Computed values

Formula; Symmetry; Functional; Computed bandgap energy [eV]; measured
Cu2TcOCl4; C2/m; r2SCAN+rVV10; 0.0; -
Pb2PtI6; C2/m; DD-r2SCANH with spin-orbit coupling; 2.1; -
cadmium(II) iodide (CdI2); R3m; HSE06; 3.2; CdI2 (phase not stated): band gap = 3.48 eV
Na2CuAlP2; Ibam; r2SCAN+rVV10; 1.6; -
InTeCl; P21/c; HSE06; 2.5; -
sodium aurate (NaAuO2); Pmma; HSE06; 2.7; -
monoclinic chromium monosulfide; -; HSE06; 2.0; -
Ta4CAs2N; P-3m1; r2SCAN; 0.0; -
TlAcSe2; P63/mmc; r2SCANh; 2.8; -
K2SiP2; Ibam; HSE06; 2.0; -
Ra2CrWO6; I4/mmm; r2SCAN+U+rVV10; 1.2; -
B1 potassium bromide; -; HSE06; 5.7; band gap = 7.4 eV
UVF6; R-3; r2SCAN+U; 0.9; -
TlCuO2; Cmcm; HSE06; 1.3; -
Li3Rh3Bi4; Fm-3m; r2SCAN; 0.0; -
mercury(II) bromide iodide (HgIBr); Cmc21; HSE06; 3.1; HgIBr (alloy, Cmc21): band gap = 2.7 eV (approximate absorption edge from UV-vis diffuse reflectance)
SrNi5SnP2; Cmcm; r2SCAN; 0.0; -
TiOI2; Imm2; HSE06+D3; 1.2; -
K2ThO3; P63/mcm; r2SCAN; 3.5; -
PdSbO4; I41md; r2SCAN; 0.0; -
KCo2Se2; I4/mmm; r2SCAN; 0.0; -
barium gadolinium tantalate (Ba2GdTaO6); Fm-3m; r2SCAN; 3.8; -
Li3NbO4; Pmn21; HSE06; 7.1; -
Tl4SnSe3S; Cc; HSE06; 1.7; -